DFT results

Ag6V2O5(AsO4)2 (C2/c); r²SCAN; Ag RMS displacement per axis at 298 K: 0.163 Å; V RMS displacement per axis at 298 K: 0.103 Å; As RMS displacement per axis at 298 K: 0.100 Å; O RMS displacement per axis at 298 K: 0.128 Å
MnPtO4 (I41md); r²SCAN+U (remark: has imaginary modes; without LO-TO splitting); highest optical phonon frequency at Γ: 807 cm^-1
cubic K₃BiSe₃ (P2₁3); r²SCAN+rVV10; K RMS displacement per axis at 0 K: 0.066 Å; Bi RMS displacement per axis at 0 K: 0.040 Å; Se RMS displacement per axis at 0 K: 0.052 Å
YPdF6 (P-1); r²SCAN; centroid of the Y-projected phonon DOS: 180 cm^-1; centroid of the Pd-projected phonon DOS: 228 cm^-1; centroid of the F-projected phonon DOS: 273 cm^-1
rhombohedral Sn₃(PO₄)F₃ (R3); r²SCAN; high-frequency dielectric constant: 3.37; ionic dielectric constant: 12.6; optical refractive index: 1.84; double refraction: 0.005; sub-bandgap reflectance: 0.087; clamped-ion polarisability: 20.2 Å³ per formula unit [measured: size of the birefringence = 0.027 (at 546 nm, polarizing microscope with Berek compensator)]
Sc4N2Se3 (C2/m); r²SCAN; phonon free energy at 50 K: 48 meV atom⁻¹; phonon free energy at 100 K: 46 meV atom⁻¹; phonon free energy at 200 K: 33 meV atom⁻¹; phonon free energy at 298 K: 10 meV atom⁻¹; phonon free energy at 600 K: -99 meV atom⁻¹; phonon free energy at 1000 K: -300 meV atom⁻¹
tetragonal Sr₄As₂O (I4/mmm); r²SCAN+rVV10; maximum phonon frequency: 459 cm^-1; highest longitudinal-optic mode frequency at the Brillouin zone centre: 404 cm^-1; centroid of the phonon DOS: 142 cm^-1; Debye temperature from the mean lattice vibrational frequency: 273 K; largest phonon band gap: 115 cm^-1; ZPVE: 26.5 meV atom⁻¹
hexagonal CaP (calcium monophosphide) (P6̄2m); r²SCAN (remark: signs depend on the cell's orientation); second harmonic generation (SHG) coefficient d11: -3.31 pm/V
orthorhombic MgAlON (Pca2₁), at 300 kelvin; r²SCAN; intragrain lattice thermal conductivity along a for a grain size of 100 nm: 32 W/mK; b-axis κ_ph within one 100 nm crystallite: 27 W/mK; lattice thermal conductivity along the c axis within a single 100 nm grain: 39 W/mK
orthorhombic NaH₂PO₄·2H₂O (P2₁2₁2₁); r²SCAN; position of the strongest Raman peak: 2628 cm^-1; integrated intensity of the strongest Raman line as a percentage of the total: 13; scattering efficiency of the most intense Raman band: 32 ×10⁻⁹ per cm per sr; Raman scattering efficiency dS/dΩ summed over all modes: 250 ×10⁻⁹ per cm per sr; average electronic dielectric constant: 2.16
hexagonal NaNd₃GeS₇ (P6₃); r²SCAN; mean atomic volume: 22.3 Å3/atom
monoclinic PdV₂O₆ (C2/c), at 300 kelvin; r²SCAN; cubic anharmonic force as a percentage of the harmonic force at classical thermal displacements: 15; four-phonon share of heat-carrying phonon scattering in per cent: 21; coherences' conductivity κ_C as a percentage of total lattice thermal conductivity: 11
YZnSbO (P4/nmm), at 300 K; r²SCAN; cubic anharmonic force as a percentage of the harmonic force at classical thermal displacements: 19; four-phonon share of heat-carrying phonon scattering in per cent: 13; coherences' conductivity κ_C as a percentage of total lattice thermal conductivity: 6
orthorhombic Ba₂OBr₂ (Ibam); r²SCAN+rVV10; ΔH_f: -2.75 eV atom⁻¹
tetragonal YTiGe (I4/mmm); r²SCAN; centroid of the Y-projected phonon DOS: 141 cm^-1; centroid of the Ti-projected phonon DOS: 192 cm^-1; centroid of the Ge-projected phonon DOS: 160 cm^-1
NaC3H2O3N3·H2O (P-1), electrons; HSE06 with spin–orbit coupling (remark: The electrons are so heavy that they may hop rather than move in bands, which the calculation assumes); Seebeck coefficient α for a doping density of 1e+18/cm³ at 600 K: -735 uV/K; Seebeck coefficient α for a doping density of 1e+19/cm³ at 600 K: -537 uV/K; Seebeck coefficient α for a doping density of 1e+20/cm³ at 600 K: -338 uV/K; Seebeck coefficient α for a doping density of 1e+21/cm³ at 600 K: -139 uV/K
triclinic C₄H₆AgN₃O₃S (P1̄), hole-type charge carriers; r²SCAN with spin–orbit coupling (remark: The holes are so heavy that they may hop rather than move in bands, which the calculation assumes); Seebeck coefficient α for a doping density of 1e+18/cm³ at 900 K: 818 uV/K; Seebeck coefficient α for a doping density of 1e+19/cm³ at 900 K: 619 uV/K; Seebeck coefficient α for a doping density of 1e+20/cm³ at 900 K: 420 uV/K; Seebeck coefficient α for a doping density of 1e+21/cm³ at 900 K: 218 uV/K
rhombohedral NaYS₂ (sodium yttrium sulfide) (R3̄m), hole-type charge carriers; r²SCAN with spin–orbit coupling; largest ratio of power factor to scattering time at 300 K: 16 ×10¹⁰ W/(m K² s); largest ratio of power factor to scattering time at 600 K: 43 ×10¹⁰ W/(m K² s); largest ratio of power factor to scattering time at 900 K: 64 ×10¹⁰ W/(m K² s)
rhombohedral MgHfO₃ (magnesium hafnate) (R3c); r²SCAN; theoretical nonpolar reference bandgap: 4.86 eV
breyite (monocalcium silicate) (P1̄), electrons in the conduction band; HSE06 with spin–orbit coupling; Seebeck coefficient α for a doping density of 1e+18/cm³ at 900 K: -544 uV/K; Seebeck coefficient α for a doping density of 1e+19/cm³ at 900 K: -348 uV/K; Seebeck coefficient α for a doping density of 1e+20/cm³ at 900 K: -164 uV/K
rhombohedral Sr₃MgIrO₆ (R3̄c); PBEsol+U; high-frequency dielectric constant: 6.41; ionic dielectric constant: 8.21; optical refractive index: 2.53; double refraction: 0.559; sub-bandgap reflectance: 0.188; clamped-ion polarisability: 22.5 Å³ per formula unit
CaZn2AlSi (Imm2); r²SCAN; λ: 0.27; share of the total EPC constant due to the three lowest-frequency phonon branches: 29 %; superconducting T_c: 0.00 K; superconducting critical temperature T_c (anisotropic calculation): 0.00 K; renormalized Sommerfeld coefficient γ_0(1 + λ_ep): 3.2 mJ/(K² mol of formula units); DOS at E_F summed over both spin channels: 0.21 per eV per atom
monoclinic CrO₂F₂ (chromium difluoride dioxide) (P2₁/c), electrons in the conduction band; r²SCAN with spin–orbit coupling (remark: The electrons are so heavy that they may hop rather than move in bands, which the calculation assumes); Seebeck coefficient α for a doping density of 1e+18/cm³ at 300 K: -786 uV/K; Seebeck coefficient α for a doping density of 1e+19/cm³ at 300 K: -588 uV/K; Seebeck coefficient α for a doping density of 1e+20/cm³ at 300 K: -389 uV/K; Seebeck coefficient α for a doping density of 1e+21/cm³ at 300 K: -191 uV/K
orthorhombic CsDyZnTe₃ (Cmcm); r²SCAN+rVV10; mass-specific isochoric heat capacity at 298 K: 0.197 J/g·K
TaNiTe5 (Cmcm), electrons; HSE06 with spin–orbit coupling; Seebeck coefficient α for a doping density of 1e+18/cm³ at 900 K: -4 uV/K; Seebeck coefficient α for a doping density of 1e+19/cm³ at 900 K: -4 uV/K; Seebeck coefficient α for a doping density of 1e+20/cm³ at 900 K: -4 uV/K; Seebeck coefficient α for a doping density of 1e+21/cm³ at 900 K: -4 uV/K
I2O5 (P21/c); r²SCAN; nearest-neighbour bond length d(I–O): 1.78 Å
schiavinatoite (NbBO₄); r²SCAN; heat capacity per unit mass at 300 K: 0.537 J/g·K
orthorhombic LaAuOS (Cmme), at 300 kelvin; r²SCAN; frequency below which phonons contribute 50% of κ_L: 54 cm^-1; frequency below which phonons contribute 90% of κ_L: 299 cm^-1
Cd2P2O7 (P-1), electrons; HSE06 with spin–orbit coupling; Seebeck coefficient α for a doping density of 1e+18/cm³ at 900 K: -531 uV/K; Seebeck coefficient α for a doping density of 1e+19/cm³ at 900 K: -334 uV/K; Seebeck coefficient α for a doping density of 1e+20/cm³ at 900 K: -153 uV/K
cubic NaBrO₃ (sodium bromate) (P2₁3); r²SCAN; powder SHG coefficient: 0.36 pm/V; maximum second-order NLO coefficient d for co-polarized fundamental and SH waves: 0.49 pm/V; optical refractive index: 1.634; Miller's rule coefficient Δ: 0.077 pm/V [measured: refractive index = 1.661 (cubic, at 347.15 nm)]
tetragonal Li₂TaNbO₆ (P4mm); r²SCAN (remark: signs depend on the cell's orientation); r51 (electronic contribution): 1.90 pm/V; r33 (electronic contribution): 2.15 pm/V; r13 (electronic contribution): 1.72 pm/V
orthorhombic GeSb₂Te₄ (GST-124) (Pbam), hole-type charge carriers; HSE06 with spin–orbit coupling; largest ratio of power factor to scattering time at 300 K: 16 ×10¹⁰ W/(m K² s); largest ratio of power factor to scattering time at 600 K: 32 ×10¹⁰ W/(m K² s); largest ratio of power factor to scattering time at 900 K: 45 ×10¹⁰ W/(m K² s)